Crystal, Space group, Case, Theory, Remark, Refractive index n, Birefringence δ, experimental value
beta-Ga2O3, C2/m, on the r2SCAN structure, "r2SCAN with independent particles and r2SCAN's gap, at long wavelengths", -, 1.93, 0.0231, "refractive index 1.84 (single crystal, at 980 nm, lower of two values)"
X2 phase Y₂SiO₅, -, -, PBE+D3, "of the electrons alone, at long wavelengths", 1.87, 0.0292, "refractive index 1.8 (at 420 nm, at emission peak wavelength)"
Zn2Te3O8, C2/c, -, DFT (r2SCAN), "of the electrons alone, at long wavelengths", 2.02, 0.251, -
perovskite FeYbO₃, -, -, B3LYP, "of the electrons alone, at long wavelengths", 2.32, 0.0466, "size of the birefringence 0.042 (orthorhombic perovskite, at 633 nm)"
alpha-SnS, Pnma, -, r2SCAN0, "of the electrons alone, at long wavelengths", 3.06, 0.204, "SnS (Pnma): refractive index 3.6 (single crystal, doped, infrared reflectivity)"
double perovskite WZnBa₂O₆, -, at the r2SCAN geometry, "r2SCAN with independent particles and HSE06's gap, at long wavelengths", -, 2.13, 0.000, -
V₂CaO₆, No. 12, -, DFT (r2SCAN), "of the electrons alone, at long wavelengths", 1.93, 0.249, -
Y-211 (CuY₂BaO₅), -, -, DFT-LDA, "of the electrons alone, at long wavelengths", 2.85, 0.878, -
CdCl2-type NiCl₂, -, -, PBEsol+U, "of the electrons alone, at long wavelengths, on the crystal relaxed again in that, with a U of 6.2 eV on Ni; relaxed again to a c axis 9% longer than its ground state's", 1.88, 0.322, -
Ga₂MgS₄, No. 15, -, DFT (r2SCAN), "of the electrons alone, at long wavelengths", 2.27, 0.0782, -
Ca₄GdO₁₀B₃, No. 8, after r2SCAN+rVV10 structural relaxation, hybrid DFT (HSE06), "on the structure from r²SCAN+rVV10, of the electrons alone, at long wavelengths", 1.71, 0.0351, "size of the birefringence 0.035 (single crystal, at 532 nm)"
rocksalt KI, -, after r2SCAN+rVV10 structural relaxation, "r2SCAN+rVV10 with independent particles and HSE06's gap, at 589 nm", -, 1.76, 0.000, "refractive index 1.677 (cubic, at 589 nm, 298 K)"
perovskite TaKO₃, -, at the r2SCAN geometry, "r2SCAN with independent particles and G0W0's gap, at 589 nm", -, 2.13, 0.000, "refractive index 2.24 (cubic perovskite, single crystal, paraelectric phase)"
α-ZnLiPO₄, -, -, RPBE, "of the electrons alone, at long wavelengths", 1.62, 0.0109, -
tetragonal KN₃, -, -, revPBE, "of the electrons alone, at long wavelengths", 1.52, 0.209, "size of the birefringence 0.14 (at 589 nm, approximate value)"
spinel Cr₂CoO₄, -, lattice parameters and atomic positions from r2SCAN+U, hybrid DFT (HSE06), "on the structure from r²SCAN+U, of the electrons alone, at long wavelengths", 2.17, 0.000, -
Mg₂Si, No. 225, at the r2SCAN geometry, "r2SCAN with independent particles and G0W0's gap, at 589 nm", -, 4.48, 0.000, "refractive index 4 (at 550 nm, approximate value)"
Sr(N3)2, Fddd, on the r2SCAN+rVV10 structure, DFT (r2SCAN), "of the electrons alone, at long wavelengths", 1.70, 0.365, -
rocksalt CaS, No. 225, -, revPBE+D3, "of the electrons alone, at long wavelengths", 2.24, 0.000, -
T′-CuNd₂O₄, No. 139, at the r2SCAN geometry, "r2SCAN with independent particles and HSE06's gap, at 589 nm", -, 2.43, 0.636, -
frankdicksonite (BaF₂), -, -, DFT (PBEsol), "of the electrons alone, at long wavelengths", 1.55, 0.000, refractive index 1.47 (transparent region)
rock-salt PbTe, Fm-3m, on the r2SCAN+D4 structure, DFT (r2SCAN), "of the electrons alone, at long wavelengths", 4.82, 0.000, refractive index 5.7 (infrared)
KClO₄, No. 62, after r2SCAN+rVV10 structural relaxation, DFT (r2SCAN), "of the electrons alone, at long wavelengths", 1.50, 0.00401, "refractive index 1.4737 (orthorhombic, anisotropic crystal)"
tetragonal ZnF₂, -, -, DFT-LDA, "of the electrons alone, at long wavelengths", 1.62, 0.0346, "refractive index 1.497 (rutile, single crystal)"
celestine (SrSO4), Pnma, -, PBE+D3, "of the electrons alone, at long wavelengths", 1.68, 0.0118, "refractive index 1.622 (celestine), size of the birefringence 0.009 (celestite, single crystal, at 589 nm)"
LiH, No. 225, at the r2SCAN geometry, "r2SCAN with independent particles and G0W0's gap, at long wavelengths", -, 1.79, 0.000, refractive index 1.9 (prism indices at 436-589 nm extrapolated to infinite wavelength)
orthorhombic CuGeO3, Pmma, on the r2SCAN+U+rVV10 structure, "r2SCAN+U+rVV10 with independent particles and HSE06's gap, at long wavelengths", -, 1.89, 0.131, -
B2 CsBr, -, -, HSE06+D3, "of the electrons alone, at long wavelengths", 1.72, 0.000, refractive index 1.663 (at 10600 nm)
delafossite AlCuO₂, No. 166, -, PBE+D3, "of the electrons alone, at long wavelengths", 2.38, 0.343, -
ZnSm₂BaO₅, No. 62, -, HSEsol, "of the electrons alone, at long wavelengths", 2.03, 0.0237, -
γ(H)-MoBi₂O₆, -, -, hybrid DFT (HSE06), "of the electrons alone, at long wavelengths", 2.14, 0.0228, -
hexagonal perovskite Nb₄Ba₅O₁₅, -, -, B3LYP, "of the electrons alone, at long wavelengths", 2.08, 0.124, -